First-principles data

G₀W₀@PBEsol predicts that Sc3S4 [C2/m] (start: PBEsol) has a G0W0/PBEsol hot-electron lifetime at 2 eV of 2.1 fs, a PBEsol+G₀W₀ inelastic mean free path (IMFP) of 2 eV electrons of 0.4 nm, a PBEsol+G0W0 quasiparticle lifetime of holes 2 eV below the Fermi level of 20.4 fs, a hot-hole inelastic scattering length at 2 eV by G0W0 starting from PBEsol of 5.5 nm and a PBEsol+G₀W₀ inelastic mean free path (IMFP) of 5 eV electrons of 0.8 nm.
DFT (r2SCAN) predicts that the (100) Ga4Al2P4S3 surface [Pmn2_1, orthorhombic] has a surface energy of 0.77 J m⁻².
r2SCAN+rVV10 gives Li2MgSiS4 [Pc, monoclinic] a calculated energy band gap of 3.94 eV.
r2SCAN+rVV10, from the Fermi surface gives LiZr4S7 [P-3m1, trigonal] a mean intraband plasma frequency of 2.95 eV.
HSE06, of the electrons alone, at long wavelengths predicts that TiNb3O6 [R-3, rhombohedral] has a birefringence magnitude of 0.091 and an optical refractive index of 2.716.
r2SCAN+rVV10 predicts that the (10-1) Na2TiSe3 surface [C2/m, monoclinic] has a surface energy of 0.34 J m⁻².
strained cells' stresses (r2SCAN+rVV10) predicts that Bi4CuSnIr7Se11 [R3, rhombohedral] (temperature: 600, bands: hse06, carriers: electrons, doping: 19) has a longitudinal elastic stiffness given to AMSET of 227 GPa.
r2SCAN+DMFT at 600 K with a fixed double counting, paramagnetic, with an assumed rate for phonons gives LiFe3Te4 [P-43m, cubic] (double counting: fixed, bands: r2scan, kelvin: 600) a ρ(T = 600 K) calculated within DMFT of 446 μΩ cm and a DMFT thermopower in the paramagnetic state at 600 K of -7 μV/K.
DFT (r2SCAN) predicts that TiVC2 [P6_3/mmc, hexagonal] has a largest atomic magnetic moment of 0.45 Bohr magnetons, a μ0M of 0.19 T, a spin polarization ratio at the Fermi energy (absolute value) of 37 % and an energy gain of the FM state over the most stable alternative spin configuration of 5 meV per magnetic atom.
DFT (r2SCAN) gives half-Heusler HfCoBi a bulk modulus B of 136 GPa.
DFT (r2SCAN) predicts that CoNi2 [Cmcm] has a calculated density of 9.23 g/cm3, a ΔE vs. competing phases of 18 meV per atom, a cohesive energy (E_coh) of 4.68 eV atom⁻¹ and a total density of states (TDOS) at EF of 0.91 per eV per atom.
AMSET without the carriers' screening of phonons (r2SCAN's bands fitted to HSE06's, with spin-orbit coupling) gives TlRh5S8 [P-1, triclinic] (temperature: 600, bands: hse06, carriers: holes, doping: 19) a p-type Seebeck coefficient S (10¹⁹ cm⁻³, 600 K, AMSET) of 460 μV/K, a maximum p-type power factor at 600 K from AMSET of 9.6 μW/(cm K²), a peak thermoelectric power factor (PF) for holes along the most favorable axis calculated with AMSET at 600 K of 11.9 μW/(cm K²), an AMSET peak σS² along the most favorable axis divided by σS² along the least favorable axis at equal p-type doping and 600 K of 1.7 and a p-type zT_max at 600 K for an assumed κ_lat of 0.49.
DFT (r2SCAN) predicts that MoN [P-6m2] has a bulk modulus B of 370 GPa. In the lab, MoN (P63mc) shows a bulk modulus of 360 GPa (polycrystal, ultrasonic velocities).
r2SCAN+rVV10 gives ordered Sb2Te0.5Se2.5 [P2_1, monoclinic] a calculated density of 5.67 g/cm3, a ΔE vs. competing phases of 27 meV per atom and a cohesive energy (E_coh) of 2.96 eV atom⁻¹.
r2SCAN+U predicts that FeSbO3 [Cm, monoclinic] has an E_f of -1.53 eV atom⁻¹.
DFT (r2SCAN) gives Zn3BeAl8O16 [P63mc] a calculated density of 4.41 g/cm3, a ΔE vs. competing phases of 20 meV per atom and a cohesive energy (E_coh) of 5.90 eV atom⁻¹.